## Ni3Ag3Sn2 [#25]
PBEsol results
remark: doubtful: it includes the strain energy of another functional's geometry
E_f: 0.14 eV per atom

## CuInW2O8 [P2], +1% uniaxial strain along [001]
WC results
calculated smallest direct gap: 0.664 eV

## LaTiAl2O6 [#44], lattice parameters set to LaYAl2O6 values
PBEsol results
net spin moment: 0.10 Bohr magnetons per atom

## ordered ZnS0.5Se0.5 [#156], (0001)-plane biaxial strain: -1.2%
r²SCAN results
a: 3.858 Å
cell parameter along the c axis: 25.75 Å
density: 4.838 g/cm^3
average nearest-neighbour interatomic distance: 2.361 Å
d_min(Se–first shell): 2.405 Å
longest center-to-vertex distance in the Se coordination polyhedron: 2.448 Å

## KYO2 [#166]
PBE results
atomic volume: 16.4 Å³/atom

## MgGeN2 (magnesium germanium nitride) [#156], (0001)-plane biaxial strain: +0.5%
PBEsol results
softest optical mode frequency at q = 0 (negative if unstable): 155.8 cm^-1

## MnSnSe3 [#146]
MACE-MPA-0 (machine-learned potential) results
atomic volume: 24.9 Å³/atom

## TaMoO4, 2D slab, in-plane εxx = εyy = -1.5%
r²SCAN results
work function Φ: 7.58 eV

## CoCu [#187]
SCAN results
electronic density of states near the Fermi level (within about 0.2 eV): 0.494 states/eV per atom
mean carrier speed at the Fermi energy: 5.526 10⁵ m/s
spin polarisation of the electronic states near the Fermi level: -41.20 %
largest atomic spin magnetic moment: 1.833 μ_B

## GaNbTe4 [#10]
rSCAN results
electronic density of states near the Fermi level (within about 0.2 eV): 0.491 states/eV per atom

## thiospinel CoNi2S4 [Fd-3m], +2% biaxial strain in the (100) plane
LDA results
electronic density of states near the Fermi level (within about 0.4 eV): 0.596 states/eV per atom
total energy per atom referenced to zero strain: 7.998 meV atom⁻¹
⟨σ∥⟩ (tension positive): 4.452 GPa

## WS2 (tungsten disulfide) [#194]
PET-OMat-S+D3(BJ) (machine-learned potential) results
remark: without LO-TO splitting
ω_max(Γ): 436 cm^-1
expt.: highest zone-centre phonon 438.3 cm⁻¹ (powder, 300 K, infrared reflectance)